Computed values

| Crystal | Space group | System | Functional | Remark | Result | lab value |
|---|---|---|---|---|---|---|
| Ru₃Zr₅ | No. 123 | -1.5% uniaxial strain along [110] | CHGNet 0.3.0 (machine-learned potential) | - | cell volume per atom 19.3 Å^3/atom | - |
| zinc(II) oxide (ZnO) | No. 216 | - | PBEsol | - | calculated lowest direct bandgap 0.579 eV | band gap 3.27 eV (zinc blende) |
| GaPtHf | No. 187 | - | SCAN+rVV10 | - | formation energy per atom -1.07 eV/atom | - |
| AlGa₂ScN₄ | No. 10 | - | MS2 | - | calculated lowest direct bandgap 2.264 eV | - |
| AlGa₃N₃As | No. 156 | - | r2SCAN-L | - | cell volume per atom 13.7 Å^3/atom | - |
| Hf₃MgN₄ | No. 221 | - | HSE06 | - | cell volume per atom 11.3 Å^3/atom | - |
| Ni2B | I4/mcm | +2.4% uniaxial strain along [001], other dimensions held | HSE06 | - | calculated band gap Eg 0.00 eV | unstrained Ni2B (I4/mcm): band gap 0 eV (metallic, no gap) |
| ZrVB4 | P6/mmm | on the lattice of TaVB4 | r2SCAN | - | room-temperature resistivity 6.8 μΩ cm | - |
| Zn₂As | No. 129 | - | HSE06 | - | density of states within about 0.2 eV of the Fermi energy 0.275 states/eV per atom | - |
| brookite (titania) | - | - | r2SCAN | - | cell volume per atom 10.7 Å^3/atom | volume 10.72 Å³/atom (diffraction) |
| PdNbGe | No. 139 | - | PBEsol | - | cell volume per atom 15.7 Å^3/atom | - |
| HgGa4Sb4Te | R3m | - | r2SCAN | without LO-TO splitting | highest optical phonon frequency at Γ 222 cm⁻¹ | - |
| ordered Sr₀.₈Ba₀.₂Te | No. 139 | - | MACE-MPA-0 (machine-learned potential) | - | formation energy per atom -1.76 eV/atom | - |
| tetragonal BaTiO3 | P4mm | -1.6% biaxial strain in the (110) plane | HISS+SOC | - | calculated lowest direct bandgap 4.266 eV | unstrained BaTiO3 (tetragonal, P4mm): smallest direct gap 3.05 eV (single crystal, 298 K, from k^2 extrapolation, optical absorption edge) |
| KCsBrI | No. 160 | +2% uniaxial strain along [0001], other dimensions held | r2SCAN | - | static dielectric constant ε0 5.4 | - |
| Heusler FeCo2In | Fm-3m | - | TM | - | cell volume per atom 12.8 Å^3/atom | volume 11.67 Å³/atom (diffraction) |
| c-boron nitride | - | -0.5% biaxial strain in the (111) plane | r2SCAN | - | calculated lowest direct bandgap 9.454 eV | BN (hexagonal layered, P63/mmc): smallest direct gap 6.36 eV (film, 300 K, photocurrent excitation spectroscopy) |
| cotunnite-type CaCl2 | Pnma | - | LDA | doubtful: it includes the strain energy of another functional's geometry | formation energy per atom -2.61 eV/atom | CaCl2 (Pnnm): formation enthalpy -795 kJ/mol (standard enthalpy, from Born-Haber cycle data) |
| Ga₃AlS₄F₄ | No. 156 | - | PET-MAD-S 1.6+D3(BJ) (machine-learned potential) | - | C44 14.39 GPa; maximum zone-centre phonon frequency ω_max of the modelled cell 819.7 cm⁻¹; mixing enthalpy with respect to P3m1 GaSF and P3m1 AlSF -0.781 meV atom⁻¹; Hill-averaged Poisson ratio 0.261 | - |
| SnCd₄Se₅ | No. 44 | - | r2SCAN | - | calculated band gap Eg 1.31 eV | - |
| D019 Mn₃Ge | - | +2.4% biaxial strain in the (0001) plane | LDA (VWN) | - | calculated band gap Eg 0.00 eV | unstrained Mn3Ge (phase not stated): band gap 0 eV (a metal, no gap) |
| lithium fluoride (LiF) | No. 194 | - | PBEsol | - | lowest zone-centre optic mode frequency (negative when imaginary) 238.7 cm⁻¹; average electronic part of the relative permittivity 1.937; long-wavelength refractive index n∞ averaged over polarisation directions 1.392; birefringence Δn (ne − no) 0.006 | LiF (Fm-3m): refractive index 1.36 (at 3500 nm); LiF (phase not stated): electronic permittivity 1.92 (square of refractive index, labelled sodium D line) |
| HgLi₂Br₄ | No. 121 | - | r2SCAN | - | lowest zone-centre optic mode frequency (negative when imaginary) 44.57 cm⁻¹; average electronic part of the relative permittivity 3.296; long-wavelength refractive index n∞ averaged over polarisation directions 1.815; birefringence Δn (ne − no) 0.020 | - |
| La2Cu2GeSn | P-6m2 | - | PBEsol | - | density of states within about 0.2 eV of the Fermi energy 0.415 states/eV per atom; GH 43.86 GPa; VRH Young's modulus 111.0 GPa; C11 157.7 GPa; C12 58.81 GPa; C13 53.75 GPa | - |